With PBE0@PBE, we obtain for a (110)-oriented orthorhombic Ba1 F4 Zn1 surface [Cmc2₁, No. 36] (4.0 Å thick) a theoretical minimum direct band gap of 8.136 eV.
With DFT (LDA), we obtain for the (110) surface of zinc-blende ZnS [F-43m] (5.7 Å film) a theoretical minimum direct band gap of 2.416 eV. Experimentally, bulk ZnS (zincblende, F-43m) has a band gap of 3.54 eV (300 K, direct).
With DFT (r2SCAN), we obtain for a (112̄0)-oriented trigonal Cd1 Hg1 S2 surface [P3m1, No. 156] (6.3 Å thick) a theoretical minimum direct band gap of 1.954 eV.
Calculations on a (112̄0)-oriented rhombohedral Ba1 Hf1 N2 surface [R3m, No. 160] (5.5 Å thick) with DFT-PBE yield a theoretical minimum direct band gap of 0.179 eV. In the lab, bulk Ba1 Hf1 N2 (P4/nmm) shows a smallest direct gap of 2.18 eV (298 K, diffuse reflectance).
With HSE06@PBE, we obtain for BiAsN2F2 [C2/c] a theoretical minimum direct band gap of 3.195 eV.
Calculations on a (001)-oriented tetragonal Mg1 O2 Zn1 surface [I4₁/amd, No. 141] (10.6 Å thick) with PBE0@PBE yield a theoretical minimum direct band gap of 5.150 eV. In experiments on Mg1 O2 Zn1 (alloy, P63mc), the band gap is 4.5 eV (film).
With hybrid DFT (HSE06), we obtain for a free-standing 2D crystal of Ge4 H1 a theoretical minimum direct band gap of 0.938 eV.
Calculations on a (112̄0)-oriented trigonal Be1 S2 Se1 Zn2 surface [P3m1, No. 156] (7.5 Å thick) with HSE06@PBE yield a theoretical minimum direct band gap of 3.673 eV.
Calculations on a free-standing 2D crystal of 1T-HfS₂ (1 monolayer) with hybrid DFT (HSE06) yield a theoretical minimum direct band gap of 2.994 eV.
Calculations on rhombohedral Ga1 In1 O3 [R3̄, No. 148] with DFT-PBEsol yield a theoretical minimum direct band gap of 1.920 eV. Experiment gives Ga1 In1 O3 (β-Ga2O3 type, C2/m) a band gap of 3.3 eV (approximate).
With DFT-PBEsol, we obtain for a (100)-oriented tetragonal Hf1 O4 Sn1 surface [P4̄2₁m, No. 113] (4.8 Å thick) a theoretical minimum direct band gap of 2.242 eV.
Calculations on a (112̄0)-oriented rhombohedral Cd1 Hg1 Te2 surface [R3m, No. 160] (9.4 Å thick) with DFT-PBE yield a theoretical minimum direct band gap of 0.905 eV.
With WC, we obtain for the (001) surface of CdSb [Pbca] (8.5 Å film) a theoretical minimum direct band gap of 0.828 eV.
With PBEsol+D3, we obtain for a (100)-oriented tetragonal Mg1 S5 Zn4 surface [I4̄, No. 82] (4.3 Å thick) a theoretical minimum direct band gap of 2.438 eV.
With HSE06@PBE, we obtain for a (001) film of PbS (about 12 Å thick) a theoretical minimum direct band gap of 1.709 eV.
With DFT-PBE, we obtain for 3R-CuInO₂ a theoretical minimum direct band gap of 0.589 eV.
Calculations on the (001) surface of rock-salt ScN [Fm-3m] (15.8 Å film) with LAK yield a theoretical minimum direct band gap of 0.502 eV. When bulk ScN (rock-salt, Fm-3m) is measured, the smallest direct gap is 2.1 eV.
With PBE0@PBE, we obtain for the (110) surface of zinc-blende CdSe [F-43m] (4.3 Å film) a theoretical minimum direct band gap of 3.449 eV. As measured, bulk CdSe (zincblende, F-43m) has a band gap of 1.7 eV (300 K).
Calculations on a (110)-oriented monoclinic Ga1 In1 S3 surface [C2/m, No. 12] (11.0 Å thick) with hybrid DFT (HSE06) yield a theoretical minimum direct band gap of 1.093 eV. In experiments on bulk Ga1 In1 S3 (P61), the band gap is 2.73 eV (imaging spectroscopic ellipsometry).
With DFT-PBE, we obtain for 2H-WTe₂ [P6₃/mmc, No. 194] a theoretical minimum direct band gap of 0.993 eV.
With MS2, we obtain for a (110)-oriented zincblende SnC surface (10.8 Å film with H-terminated surfaces) a theoretical minimum direct band gap of 1.658 eV.
With DFT-PBEsol, we obtain for the (111) surface of C [Fd-3m] (8.2 Å film, hydrogen-capped) a theoretical minimum direct band gap of 2.840 eV. When bulk C (diamond, Fd-3m) is measured, the smallest direct gap is 7.02 eV (single crystal, 295 K, reflectance).
With DFT-PBE, we obtain for a (101)-oriented tetragonal InTe surface (11.1 Å thick) a theoretical minimum direct band gap of 0.818 eV. In the lab, bulk InTe (I4/mcm) shows a band gap of 0.22 eV (polycrystal, optical absorption).
With DFT (r2SCAN), we obtain for the (010) surface of Cd5SeTe4 [R3m] (9.3 Å film) a theoretical minimum direct band gap of 1.728 eV. In experiments on bulk Cd5SeTe4 (alloy, F-43m), the band gap is 1.43 eV (photoluminescence).
With DFT (LDA), we obtain for wurtzite MgS [P63mc] a theoretical minimum direct band gap of 3.357 eV.
With hybrid DFT (HSE06), we obtain for PbCdSeTe [R3m] a theoretical minimum direct band gap of 1.317 eV.
Calculations on 2H-WSSe with DFT-PBE yield a theoretical minimum direct band gap of 1.646 eV. In experiments on WSSe (alloy, P63/mmc), the optical gap is 1.77 eV (1 layer, micro-photoluminescence peak).
Calculations on a (010)-oriented monoclinic YNbO₄ surface (5.5 Å thick) with DFT-PBE yield a theoretical minimum direct band gap of 4.021 eV. In experiments on bulk YNbO4 (C2/c), the band gap is 4.4 eV (transmittance).
Calculations on orthorhombic In2 S1 Se1 [Pmn2₁, No. 31] with DFT-PBE yield a theoretical minimum direct band gap of 1.487 eV.
With DFT-PBE, we obtain for a (100)-oriented tetragonal O4 Si1 Sn1 surface [I4̄, No. 82] (5.3 Å thick) a theoretical minimum direct band gap of 2.595 eV.
Calculations on a free-standing 2D crystal of Ge3 H1 (F substitution at the outermost H sites) with PBE+D3(BJ) yield a theoretical minimum direct band gap of 0.261 eV.
With LDA+SOC, we obtain for a free-standing 2D crystal of monoclinic Mo1 S1 Se1 [Pm, No. 6] (2-layer) a theoretical minimum direct band gap of 1.308 eV.